[r2SCAN] hexagonal LiPPt3 (P-62m): volume = 16 Å³ per atom
[r2SCAN+rVV10] trigonal GeHInSr (P3m1): volume = 22 Å³ per atom
[r2SCAN] PdGeP (P213): volume = 17 Å³ per atom
[r2SCAN] Ba(OH)Br·2H2O (P4/nmm): volume = 12 Å³ per atom [measured: volume = 12.17 Å³/atom (diffraction)]
[r2SCAN+D4] trigonal AlGaS3 (P-3m1): volume = 20 Å³ per atom
[r2SCAN] rhombohedral C2MgO6Pb (R-3): volume = 12 Å³ per atom
[r2SCAN] orthorhombic B4IrSc (Immm): volume = 9 Å³ per atom
[r2SCAN+rVV10] tetragonal Ca2H4Pd (I4/mmm): volume = 12 Å³ per atom